| crystal | symmetry | system | theory | calculated electronic band gap [eV] | experiment |
|---|---|---|---|---|---|
| R-Nb2O5 | - | sheared by +5.4% between the [010] and [001] axes | r2SCAN+D3(BJ) | 2.70 | unstrained Nb2O5 (phase not stated): band gap 3.48 eV |
| hexagonal AlTi | P63/mmc | - | HSE06 | 0.00 | AlTi (phase not stated): band gap 0 eV (metallic, no gap) |
| tetragonal Ba2HFCl2 | P-4m2 | in the Sr2HFCl2 lattice | AM05 | 3.48 | - |
| trigonal ZnMg5Te6 | P31m | - | HSE06 | 3.10 | - |
| orthorhombic NbHfSi | Ima2 | in the HfWSi lattice | HSE06 | 0.00 | - |
| tetragonal Pt4Mo | I4/m | biaxial ε∥ = +1%, (001) plane | HSE06 | 0.00 | - |
| rhombohedral TaCuO3 | R-3c | - | PBEsol | 0.77 | band gap 2.23 eV (powder, diffuse reflectance) |
| delafossite AgLuO2 | R-3m | - | TASK | 3.19 | - |
| tetragonal SnAg2BeSe4 | I-4 | - | HSE06 | 1.47 | - |
| trigonal Te | P3121 | uniaxially strained by -0.5% along [0001] | HSE06 | 1.06 | unstrained Te (hexagonal, P3121): band gap 0.33 eV |
| orthorhombic Ni4Mg2AsP3 | Amm2 | - | HSE06 | 0.00 | - |
| HfTiCu | P4/nmm | - | HISS+SOC | 0.00 | - |
| cubic PbF3 | Fm-3m | - | rSCAN | 2.42 | - |
| hexagonal PdBaO3 | P63/mmc | - | HSE06 | 3.15 | - |
| monoclinic B5P2AsBi2 | C2 | - | HSE06 | 1.50 | - |
| Ca4Si2Se7S | Pm | - | HSE06 | 3.38 | - |
| orthorhombic Cd2PbS3 | Imm2 | uniaxially strained by +3% along [001] | mBJ | 2.74 | - |
| VWNbRu | F-43m | - | HSE06 | 0.00 | - |
| orthorhombic NiNb5 | Cmmm | pressurized to 20 GPa | HSE06 | 0.00 | - |
| triclinic Zn2Mg2Hg3Se7 | P1 | - | HSE06 | 1.47 | - |
| triclinic SnZnCu2S3Se | P1 | uniaxially strained by +2% along [010] | HSE06 | 1.17 | - |
| perovskite RuYO3 | - | biaxial ε∥ = +2.4%, (010) plane | PBEsol+DMFT | 0.00 | unstrained RuYO3 (Pnma): band gap 0.07 eV (temperature dependence of resistivity) |
| rhombohedral TiSiC2 | R3m | biaxial ε∥ = +1%, (0001) plane | PBEsol | 1.00 | - |
| ottemannite (Sn2S3) | Pnma | uniaxially strained by +0.5% along [010] | r2SCAN | 0.99 | unstrained Sn2S3 (Pnma): band gap 1.09 eV |
| orthorhombic BrCl | Cmcm | biaxial ε∥ = +1%, (100) plane | r2SCAN | 2.11 | - |
| trigonal PtB | P-3m1 | - | HSE06 | 0.00 | - |
| cubic BP | - | uniaxially strained by +1% along [110] | r2SCAN+D3(BJ)-ATM | 1.29 | unstrained BP (F-43m): band gap 2.0 eV (300 K) |
| Sr3CaS3O | Amm2 | - | DSH | 4.65 | - |
| orthorhombic Al2ZnNiIr2Ta3 | Amm2 | - | LDA | 0.00 | - |
| tetragonal FeRuSc2 | P4/mmm | - | PBEsol | 0.00 | - |
| cubic IrZrSb | F-43m | - | HSE12 | 2.36 | optical gap 1.9 eV (diffuse reflectance) |
| cubic AlPtTiLi | F-43m | in the LiTiPtGa lattice | LDA | 0.96 | - |